Simulation summary

At the PET-MAD-S 1.6 (machine-learned potential) level, LaRu₄P₁₂ in Im3̄, no. 204 (+1% axial strain in the [001] direction) shows an atomic volume of 15.7 Å³/atom.
At the GFN1-xTB (tight binding) level, WMoSe4 in P-6m2 (remark: doubtful: it relaxed to a cell whose proportions differ from the given one's by over 8%) shows an atomic volume of 19.3 Å³/atom.
According to DFT-r2SCAN, Pd₃Au₃Sn₂ in Pmm2, no. 25 (biaxially strained by -2.4% in the (001) plane) has an atomic volume of 17.3 Å³/atom.
At the DFT-PBEsol level, ThAsSe in P4/nmm, no. 129 shows an atomic volume of 23.4 Å³/atom.
According to DFT-PBE, ordered Hf₀.₅Zr₀.₅O₂ in I4₁/a, no. 88 (+1.6% axial strain in the [001] direction) has an atomic volume of 11.6 Å³/atom.
According to PW91, cubic PbTiO₃ (at a pressure of 6 GPa) has an atomic volume of 12.1 Å³/atom. Measurements on PbTiO3 (P4mm) at ambient pressure find a volume of 12.66 Å³/atom (90 K, diffraction).
According to DFT-PBE, KMgSb in P4/nmm, no. 129 (biaxially strained by -3% in the (110) plane) has an atomic volume of 31.5 Å³/atom. When unstrained KMgSb (P4/nmm) is measured, the volume is 31.65 Å³/atom (diffraction).
At the DFT-PBEsol level, YTe in P6̄m2, no. 187 (biaxially strained by +2.25% in the (0001) plane) shows an atomic volume of 29.2 Å³/atom. Experiment gives unstrained YTe (Fm-3m) a volume of 28.57 Å³/atom (diffraction).
According to DFT-PBEsol, Cu₂FeSSe₂ in P3m1, no. 156 has an atomic volume of 17.5 Å³/atom.
According to PET-MAD-S 1.6 (machine-learned potential), In₂Si₂O₇ in C2/m, no. 12 (biaxially strained by +1% in the (001) plane) has an atomic volume of 12.1 Å³/atom. As measured, unstrained In2Si2O7 (C2/m) has a volume of 11.89 Å³/atom (300 K, diffraction).
At the DFT-PBE level, Tm₂NiIn₈ in P4/mmm, no. 123 shows an atomic volume of 23.3 Å³/atom.
According to DFT-r2SCAN, HfWO₄ in P2₁, no. 4 (+3.6% axial strain in the [100] direction) has an atomic volume of 11.0 Å³/atom.
According to PET-OMat-S (machine-learned potential), BaH₂ in Fm3̄m, no. 225 has an atomic volume of 21.3 Å³/atom. When BaH2 (Pnma) is measured, the volume is 18.54 Å³/atom (diffraction).
At the r2SCAN+rVV10 level, zinc-blende HgSe in F-43m (+2.4% biaxial strain in the (111) plane) shows an atomic volume of 30.0 Å³/atom. When unstrained HgSe (F-43m) is measured, the volume is 27.98 Å³/atom (diffraction).
According to Tersoff (force field), ordered Si₀.₅Ge₀.₅ in R3̄m, no. 166 (biaxially strained by -2% in the (0001) plane) has an atomic volume of 20.6 Å³/atom.
According to DFT-PBEsol, MnPb in Pm3̄m, no. 221 has an atomic volume of 20.7 Å³/atom.
At the GFN1-xTB (tight binding) level, ordered W₀.₅Mo₀.₅SSe in Pm, no. 6 shows an atomic volume of 18.1 Å³/atom.
At the PET-MAD-S 1.6 (machine-learned potential) level, TlInSSe in P4/mmm, no. 123 (biaxially strained by +1.2% in the (100) plane) shows an atomic volume of 25.2 Å³/atom.
According to DFT-PBE, FePtAuNi in Pmmm, no. 47 (remark: not the ground state) has an atomic volume of 14.3 Å³/atom.
At the DFT-r2SCAN level, GaAlN2 in R3m (R3m order with 38% unlike pairs) shows an atomic volume of 10.9 Å³/atom.
According to DFT-PBEsol, Al₃As₂Sb in P3m1, no. 156 has an atomic volume of 24.9 Å³/atom.
At the rSCAN level, PtNi₂IrGe₂Si₂ in Pm, no. 6 shows an atomic volume of 14.0 Å³/atom.
According to DFT-r2SCAN, AlGaMgO4 in R3m has an atomic volume of 10.3 Å³/atom.
According to DFT-PBE, La2PtO4 in I4/mmm has an atomic volume of 15.4 Å³/atom.